DFT results

AgLaSSe (space group P3m1) by r²SCAN+SOC -> average volume per atom 27.3 Å^3/atom
LaLi₂Se₄Y (space group P2/m) by MACE-MPA-0 (machine-learned potential) -> average volume per atom 24.8 Å^3/atom
BaMgAu2 (space group R-3m) by r²SCAN+rVV10+SOC -> average volume per atom 26.2 Å^3/atom
GaAl4N2P3 (space group I-4m2), +1.6% biaxial strain in the (001) plane by SG4 -> average volume per atom 15.7 Å^3/atom
niobium monoxide (space group Pm3̄m), -1% uniaxial strain along [111] by PBEsol -> average volume per atom 12.2 Å^3/atom [observed: unstrained NbO (Pm-3m): volume 12.44 Å³/atom (diffraction)]
ZrMn2O6 (space group P-31m), at 5 GPa by MACE-MPA-0 (machine-learned potential) (remark: not the ground state) -> average volume per atom 10.7 Å^3/atom
AgMo₆Ni (space group Pm3̄) by PBEsol -> average volume per atom 14.8 Å^3/atom
Al₃AsNP (space group P3m1), at 4 GPa by PBEsol -> average volume per atom 16.9 Å^3/atom
C₂TaTi₂ (space group C2/c) by OFR2 -> average volume per atom 12.4 Å^3/atom
SSe₅Sn₃ (space group P3m1) by HSE06+D3(BJ) -> average volume per atom 24.1 Å^3/atom
vanadium monoselenide (space group P6̄m2) by LDA -> average volume per atom 14.6 Å^3/atom [observed: VSe (P63/mmc): volume 16.59 Å³/atom (diffraction)]
C₅Si₃Ta₂ (space group P3m1) by HSE06 -> average volume per atom 11.8 Å^3/atom